compound & space group & system & experimental value & method & remark & result \\
\hline
GeSb2Se2Te2 & R-3m & (10-11)-oriented surface, 7.1 Å film & - & r²SCAN & - & average distance from each atom to its closest neighbor 2.632 Å; extent of the slab's atomic coordinates along the surface normal 6.978 Å; minimum interatomic distance 2.457 Å \\
H2MnAsO5 & C2/c & - & - & r²SCAN & not the ground state & maximum site-projected spin moment 3.450 μB \\
monoclinic Sc2O3 & - & La dopant on a Sc site (La_Sc) (site 3 of 3), 1 in 12 & undoped Sc2O3 (Ia-3): band gap 6.3 eV & HSE & - & calculated largest spacing between adjacent energy levels near the Fermi level 5.335 eV; calculated E_gap (HOMO-LUMO) 5.335 eV \\
3R-YCuO2 & - & Sn dopant on an Y site (Sn_Y), 1 in 7 & - & r²SCAN & - & total spin magnetic moment of the cell 1 μB; maximum site-projected spin moment 0.306 μB \\
FeNi2W & P4/mmm & - & - & HSE12s & - & electronic density of states near the Fermi level (within about 0.4 eV) 0.562 states/eV per atom \\
Pb3SnSe4 & C2/m & (010)-oriented surface, 8.6 Å film & - & HISS+SOC & - & calculated smallest direct gap 1.273 eV \\
NaMn3O6 & C2/m & (010)-oriented surface, 4.2 Å film & - & PBEsol+DMFT & - & maximum long-time d-shell magnetic moment in the paramagnetic phase 3.364 μB; maximum instantaneous local moment of a d shell 3.541 μB \\
RbKMoCl4Br2 & C2 & - & - & HISS & - & maximum site-projected spin moment 1.549 μB \\
ScRuIn & P-62m & (10-10)-oriented surface, 10.9 Å film & - & LDA & - & calculated bandgap 0.00 eV \\
HfZrSbAs & P63mc & - & - & r²SCAN & - & lattice parameter along the a axis 3.921 Å; unit cell dimension c 13.24 Å \\
Y3Zn & P4/mmm & - & - & LDA & - & electronic density of states near the Fermi level (within about 0.4 eV) 1.308 states/eV per atom \\
cubic perovskite SrTiO3 & - & - & band gap 3.25 eV (perovskite, ellipsometry) & TM & - & calculated largest spacing between adjacent energy levels near the Fermi level 2.001 eV; calculated E_gap (HOMO-LUMO) 2.001 eV \\
CuCdAlTe3 & Cm & - & - & r²SCAN & - & lattice parameter along the a axis 14.53 Å; lattice constant b 4.366 Å; unit cell dimension c 6.241 Å \\
Mo3Co5 & Cmmm & - & - & LDA & doubtful: it includes the strain energy of another functional's geometry & formation energy per atom 0.08 eV per atom \\
Nb5Pt4Cu & P4/mmm & (110)-oriented surface, 5.9 Å film & - & r²SCAN & - & surface energy γ 2.39 J m-2 \\
Ta3W2Mo & - & thin film exposing the (100) face, about 8 Å thick (on the ordered crystal's own axes), with Nb for the outermost W & - & r²SCAN & - & electronic density of states near the Fermi level (within about 0.2 eV) 0.922 states/eV per atom \\
Ni2CuAl2 & P3m1 & (11-20)-oriented surface, 4.0 Å film & - & GGA-PBEsol & - & surface energy γ 1.75 J m-2 \\
Ge5SSe3Te & R3m & - & - & r²SCAN & - & hole eff. mass (directional harmonic avg.) 0.393 m_e \\
Pd4SiP & Fddd & Pb dopant on a Si site (Pb_Si), 1 in 4 & - & r²SCAN & - & substitution energy 1.64 eV \\
Mg3CdSn2O8 & C2/m & Sb dopant on a Sn site (Sb_Sn), 1 in 4 & - & PET-OMat-S (machine-learned potential) & - & substitution energy 1.49 eV \\
TaNb6Mo2 & C2/m & (001)-oriented surface, 9.2 Å film & - & r2SCAN+SOC & - & work function Φ 3.67 eV \\
Hf6NO & R-3 & (11-20) surface, 11.0 Å film & - & r²SCAN & - & work function Φ 3.38 eV \\
FePd5 & Cmmm & (010)-oriented surface, 5.7 Å film & - & GGA-PBEsol & - & electronic density of states near the Fermi level (within about 0.2 eV) 1.069 states/eV per atom; spin polarization near the Fermi level -19.89 %; maximum site-projected spin moment 3.368 μB \\
TaPt2 & I4/mmm & (001)-oriented surface, 16.8 Å film & - & GGA-PBEsol & - & electronic density of states near the Fermi level (within about 0.2 eV) 0.521 states/eV per atom \\
TiSn4S9Se & Cm & sheet, 2 layers & - & LDA & - & E_vac − E_VBM 6.16 eV \\
Pd3NiSe6 & R3 & S dopant on a Se site (S_Se) (site 1 of 2), 1 in 24 & - & r²SCAN & doubtful & electronic density of states near the Fermi level (within about 0.4 eV) 0.481 states/eV per atom \\
Au3Cu & Pm-3m & Nb dopant on a Cu site (Nb_Cu), 1 in 8 & - & HSE & - & electronic density of states near the Fermi level (within about 0.4 eV) 0.369 states/eV per atom \\
In3Sb2 & P-3m1 & - & - & MGGAC & - & calculated bandgap 0.00 eV \\
rhombohedral UCaO4 & - & neutral Ca-site vacancy (V_Ca), 24-atom cell & - & r²SCAN & - & total spin magnetic moment of the cell 1.999 μB; maximum site-projected spin moment 0.253 μB \\
LiLaAg2P2 & P-3m1 & (10-10)-oriented surface, 11.1 Å film & - & GGA-PBEsol & - & work function Φ 4.58 eV \\
AlB2 & P6/mmm & P dopant on a B site (P_B), 1 in 48 & - & optB86b-vdW & doubtful: it includes the strain energy of another functional's geometry & substitution energy 2.69 eV \\
MgAu3Cu & C2/c & - & - & GGA-PBEsol & - & electronic density of states near the Fermi level (within about 0.4 eV) 0.294 states/eV per atom \\